Simulation summary

DFT-r2SCAN gives tetragonal Au6CuPdSc4 in I4mm a theoretical bandgap of 0.00 eV.
DFT-r2SCAN gives tetragonal AsCa2NaO in P4/mmm (in the unit cell of NaCa2SbO) a theoretical bandgap of 1.43 eV.
TPSS gives orthorhombic AuCu2In in Pmmm (in the unit cell of AuAg2In) a theoretical bandgap of 0.00 eV.
HISS predicts that monoclinic Ag2S3Si in Cc (under uniaxial strain of -3% in the [010] direction, other dimensions fixed) has a theoretical bandgap of 3.20 eV.
DFT-PBEsol predicts that orthorhombic HfMoN2 in Pnnm has a theoretical bandgap of 0.00 eV.
DD-r2SCANH predicts that rhombohedral Ag3FS in R3 has a theoretical bandgap of 1.75 eV.
sX-LDA gives ZrSn2S5Se in P3m1 (-0.8% biaxial strain in the (0001) plane) a theoretical bandgap of 1.00 eV.
PBEsol+SOC gives orthorhombic Co2MgSc2 in Immm (under an applied pressure of 1.5 GPa) a theoretical bandgap of 0.00 eV.
DFT-HSE06 predicts that rhombohedral Al6Si5 in R-3c (-2.4% (0001) biaxial strain) has a theoretical bandgap of 0.72 eV.
PBEsol+U gives monoclinic LuO4Y in Cm a theoretical bandgap of 3.71 eV.
DFT-HSE06 predicts that Ba2Bi3 in Immm (-1% biaxial strain in the (001) plane) has a theoretical bandgap of 0.00 eV. When unstrained Ba2Bi3 (Immm) is measured, the band gap is 0 eV (a metal, no gap).
HISS gives tetragonal CsCuK4O2Se in P4/mmm (under uniaxial strain of +1.5% in the [001] direction) a theoretical bandgap of 3.07 eV.
DFT-HSE06 predicts that orthorhombic O2Sn in Pbca (+1.5% biaxial strain parallel to (001), zero out-of-plane strain) has a theoretical bandgap of 2.25 eV. In experiments on O2Sn (P42/mnm), the band gap is 3.5 eV (n-type electrode).
vdW-DF3-opt1 predicts that tetragonal As4SnTl2Zn in I-42m has a theoretical bandgap of 0.00 eV.
DFT-PBEsol predicts that FeCoNiPt in Pmmm has a theoretical bandgap of 0.00 eV.
DFT-PBEsol gives tetragonal Al2RuW in I4/mmm a theoretical bandgap of 0.00 eV.